PBEsol predicts that the strontium gold germanide SrAuGe3 (I4mm) has a bulk modulus of 75 GPa.
PBEsol predicts that the chromium nickel telluride CrNi2Te4 (C2/m) has an average volume per atom of 20.1 Å³/atom.
PBEsol predicts that the hafnium tantalum niobium boride HfTaNb4B8 (C2/m) (under biaxial strain of +2.25% in the (001) plane, other dimensions fixed) has a theoretical band gap of 0.00 eV.
PBEsol gives NbK3O2SeS (Cmm2) an average volume per atom of 27.8 Å³/atom.
PET-MAD-S 1.6 (machine-learned potential) gives Cs2TiClBr5 (I4mm) a bulk modulus of 12 GPa.
PBEsol predicts that the magnesium platinum palladium antimonide MgPt4PdSb (P4/mmm) (biaxial ε∥ = -1.5%, (001) plane) has a density of states within about 0.2 eV of the Fermi energy of 0.367 states/eV per atom, an E_strained − E_unstrained of 6.200 meV atom⁻¹ and a ⟨σ∥⟩ (tension positive) of -3.816 GPa.
PBEsol+SOC gives the uranium cobalt germanide UCo2Ge2 (I4/mmm) (biaxial ε∥ = +2.4%, (001) plane) (remark: doubtful: the cells may be in different spin or electronic states, so their differences needn't come from the stated change) a density of states within about 0.2 eV of the Fermi energy of 1.342 states/eV per atom, a highest spin moment of any atom of 1.222 Bohr magnetons and a highest atom-resolved orbital moment mL in absolute value of 1.985 Bohr magnetons.
PBEsol predicts that Ga4NAs2Sb (R3m) (in the unit cell of In4NAs2Sb) has a density of states within about 0.2 eV of the Fermi energy of 0.158 states/eV per atom.
PBEsol predicts that the lead tin selenide Pb5SnSe6 (P-3m1) (biaxial ε∥ = +2%, (11-20) plane) has an average volume per atom of 28.8 Å³/atom.
rev-vdW-DF2 gives the hafnium zirconium vanadium sulfide HfZrVS6 (P3m1) (remark: doubtful: the cells may differ in a second way, such as a distortion that only some of them made, so their differences needn't come from the stated change) a minimum distance from S to its nearest neighbors of 2.424 Å.
HSE06 predicts that SnAg2SiTe4 (P1) (uniaxial strain ∥ [010]: +1.5%) has a theoretical band gap of 0.43 eV.
PBEsol predicts that Y8C2BiP3 (Amm2) has an E_form of -0.81 eV per atom.
HSE06 predicts that Ni6In2Sn4BiSb (P1) has a density of states within about 0.4 eV of the Fermi energy of 0.338 states/eV per atom.
PBEsol predicts that LaAu intermetallic (Pnma) has an a-axis length of 7.479 Å, a unit cell dimension b of 4.792 Å, a length of lattice vector c of 5.898 Å, a crystallographic density Dx of 10.55 g/cm^3, an average nearest-neighbor distance of 3.069 Å and a min. NN distance for Au of 3.021 Å. Experimentally, it has a = 7.605 Å (single crystal, 295 K, single-crystal X-ray diffraction, on the paper's own axes).
HSE06 gives the hafnium titanium palladium phosphide Hf2TiPd4P4 (Pm) (uniaxial strain ∥ [001]: -1.5%) a theoretical band gap of 0.00 eV.
PBEsol predicts that BeCd6Te7 (R3) (remark: without LO-TO splitting) has a maximum zone-center phonon frequency (no LO-TO splitting) of 419 cm^-1.
SevenNet-0 (machine-learned potential) gives SnZr2SrBa2O9 (P-3m1) a Hill shear modulus of 83.98 GPa, a VRH Young's modulus of 212.0 GPa, an elastic modulus C11 of 258.4 GPa, an elastic modulus C12 of 91.10 GPa, an elastic modulus C13 of 96.40 GPa and an elastic modulus C33 of 254.4 GPa.
PBEsol predicts that half-Heusler YNiBi (F-43m) (+1% biaxial strain in the (001) plane) (remark: without LO-TO splitting) has a maximum zone-center phonon frequency (no LO-TO splitting) of 183 cm^-1.
r²SCAN predicts that the copper nickel oxide CuNiO2 (Pmmm) (uniaxial strain ∥ [010]: +0.5%) has an a-axis length of 2.797 Å, a unit cell dimension b of 2.885 Å, a length of lattice vector c of 15.16 Å, a crystallographic density Dx of 6.283 g/cm^3, an average nearest-neighbor distance of 1.890 Å and a minimum distance from Ni to its nearest neighbors of 1.863 Å.
rVV10 gives Sc2MnFeIr2Al2 (P-4m2) a lowest q = 0 optical phonon frequency ν_opt (minus sign if imaginary) of 87.59 cm^-1.
optPBE-vdW gives NaBiTi2O6 (C2/m) an energy relative to the C2/c phase of 25.59 meV atom⁻¹.
SOGGA11 predicts that Sc4Pt2PdNi intermetallic (R-3m) has a theoretical band gap of 0.00 eV.
r²SCAN gives the barium lanthanum oxide BaLa2O4 (Cmcm) (uniaxial strain ∥ [100]: +1.5%) an average volume per atom of 18.5 Å³/atom.
r2SCAN+D3(BJ) gives Cu2YAs2Te2O4 (I4/mmm) a density of states within about 0.4 eV of the Fermi energy of 0.181 states/eV per atom.
vdW-DF-C09 predicts that Sc2RuPt (Fm-3m) has a density of states within about 0.2 eV of the Fermi energy of 0.297 states/eV per atom, an average vF of 5.305 10⁵ m/s, a Hill shear modulus of 63.96 GPa, a VRH Young's modulus of 169.9 GPa, an elastic modulus C11 of 235.6 GPa and an elastic modulus C12 of 129.7 GPa.
PBEsol+D3(BJ) predicts that SeO2 (P42/mnm) (remark: doubtful: it includes the strain energy of another functional's geometry) has an energy relative to the P1 phase of 252.6 meV atom⁻¹.
MACE-MPA-0+D3(BJ) (machine-learned potential) predicts that Hg7Se6Te (R3m) (P = 1 GPa) has an average volume per atom of 29.9 Å³/atom.
PET-OMat-S (machine-learned potential) predicts that Sc2ZnGeN4 (I-42m) has a bulk modulus of 139 GPa.
MACE-MPA-0 (machine-learned potential) gives PbAg2SiO4 (I-4) (remark: without LO-TO splitting) a maximum zone-center phonon frequency (no LO-TO splitting) of 777 cm^-1.
PBEsol predicts that Zn4S2SeTe (Aem2) (remark: doubtful: it relaxed to a cell whose proportions differ from the given one's by over 8%) has an E_form of -0.64 eV per atom.
GW (G0W0 from HSE06) gives GaBP2 (P-4m2) (on the lattice of GaBAs2) a theoretical minimum direct band gap of 2.052 eV.
PBEsol gives γ-WO3 (biaxial ε∥ = +0.5%, (010) plane) a theoretical band gap of 1.41 eV. As measured, unstrained WO3 (P21/c) has a band gap of 2.62 eV.